Calculated properties

MACE-MPA-0 (machine-learned potential) gives Sc2YLaO6 in R32, no. 155 a V/N of 13 Å³ per atom. DFT-PBEsol predicts that TiZr2HfO8 in Cm, no. 8 (-1.2% strain applied along the [100] axis) has a V/N of 13 Å³ per atom. As measured, unstrained Si3N4 (P63/m) has a volume of 10.40 Å³/atom (295 K, diffraction). SevenNet-l3i5 (machine-learned potential) predicts that β-silicon nitride ((0001)-plane biaxial strain: +2.4%) has a V/N of 11 Å³ per atom. PET-MAD-S 1.6+D3(BJ) (machine-learned potential) predicts that Sn2CO2 in I-4m2, no. 119 (at a pressure of 3 GPa) has a V/N of 14 Å³ per atom. SevenNet-0 (machine-learned potential) predicts that Ga3PAs2 in P3m1, no. 156 has a V/N of 23 Å³ per atom. PET-OMat-S (machine-learned potential) gives Pb2SSe in P4/mmm a V/N of 29 Å³ per atom. MACE-MPA-0+D3(BJ) (machine-learned potential) predicts that Ge2ZrTiO8 in P2, no. 3 ((001)-plane biaxial strain: +0.75%) has a V/N of 12 Å³ per atom. rVV10 gives Al2B4N5P in Cm a V/N of 12 Å³ per atom. DFT-PBE gives CoAg2Al3 in P3m1 a V/N of 15 Å³ per atom. SevenNet-l3i5 (machine-learned potential) predicts that dipotassium disulfide in P63/mmc, no. 194 has a V/N of 32 Å³ per atom. As measured, PbZrO3 (Amm2) has a volume of 14.36 Å³/atom (diffraction). SevenNet-0 (machine-learned potential) gives PbZrO3 in Amm2 a V/N of 15 Å³ per atom. Measurements on CuAl2 (I4/mcm) find a volume of 14.96 Å³/atom (diffraction). DFT-PBEsol predicts that CuAl2 in P-3m1, no. 164 has a V/N of 14 Å³ per atom. DFT-PBEsol gives SnGeSi2O8 in Imm2, no. 44 a V/N of 9 Å³ per atom. PBE+D3(BJ) predicts that ZrHfSe4 in P-3m1, no. 164 has a V/N of 24 Å³ per atom. PBE+D3(BJ) predicts that WMoS3Se in P3m1 (-0.5% biaxial strain in the (0001) plane) has a V/N of 18 Å³ per atom. PET-OMat-S (machine-learned potential) gives TaSr2ScO6 in Pmm2, no. 25 (+1% strain applied along the [100] axis) a V/N of 14 Å³ per atom. optB88-vdW gives TaNbS5 in Amm2 (at 6 GPa) a V/N of 23 Å³ per atom. AM05 predicts that TiTaN2 in P4/mmm has a V/N of 10 Å³ per atom. CHGNet 0.3.0 (machine-learned potential) gives CsSb2Se6 in Fd-3m, no. 227 (at a pressure of 1.5 GPa) a V/N of 32 Å³ per atom. DFT-r2SCAN gives HgPbS2 in P-4m2, no. 115 a V/N of 31 Å³ per atom. SCAN gives LaSnAlTiO6 in F-43m a V/N of 11 Å³ per atom. Measurements on unstrained AgPt3 (Pm-3m) find a volume of 14.83 Å³/atom (diffraction). DFT-PBEsol predicts that L1₂-ordered AgPt3 ((110)-plane biaxial strain: +1%) has a V/N of 15 Å³ per atom. DFT-PBE predicts that GeSiO4 in P21212, no. 18 (at a pressure of 8 GPa) has a V/N of 8 Å³ per atom. DFT-PBEsol gives BST50 in P4/mmm, no. 123 a V/N of 12 Å³ per atom. DFT-PBE gives Hg2PBr in P3m1, no. 156 a V/N of 27 Å³ per atom. Measurements on SiO2 (C2/c) find a volume of 17.22 Å³/atom (diffraction). DFT-PBEsol predicts that SiO2 in C2/c has a V/N of 15 Å³ per atom. DFT-PBEsol predicts that In2PdLi in Fm-3m, no. 225 has a V/N of 17 Å³ per atom. DFT-r2SCAN predicts that copper gallium telluride in C2/m, no. 12 has a V/N of 23 Å³ per atom. DFT (LDA) predicts that PtPdSeTe in Pmm2, no. 25 has a V/N of 23 Å³ per atom. PBE+D3 predicts that Ca4NSbBr2 in I-4m2, no. 119 has a V/N of 27 Å³ per atom. Stillinger-Weber (force field) gives ZnCd2SeTe2 in P3m1, no. 156 a V/N of 30 Å³ per atom. MACE-MPA-0 (machine-learned potential) predicts that Pt2CuAl6 in I4/mmm (+0.75% biaxial strain in the (001) plane) has a V/N of 17 Å³ per atom.